zinc blende InAs in F-43m, no. 216 by DFT-LDA (remark: without LO-TO splitting) → maximum zone-center phonon frequency (no LO-TO splitting) 215 1/cm; vs expt.: highest zone-centre phonon 221.8 cm⁻¹ (polycrystal, 295 K, micro-Raman)